Computed values

* NbVWS8 (space group Cm, no. 8): r²SCAN theoretical energy band gap 0.00 eV
* HfSiCSn (space group R3m, no. 160): r²SCAN theoretical energy band gap 0.00 eV
* Hf3Zr2N5 (space group I4/mmm, no. 139), +2.25% shear strain between [100] and [001]: PBEsol theoretical energy band gap 0.00 eV
* corundum-type V2O3 (space group R-3c), spins alternating (10-10) planes: WC theoretical energy band gap 0.00 eV [lab value: V2O3 (monoclinic, antiferromagnetic insulator, C2/c): band gap = 0.75 eV (single crystal, optical conductivity)]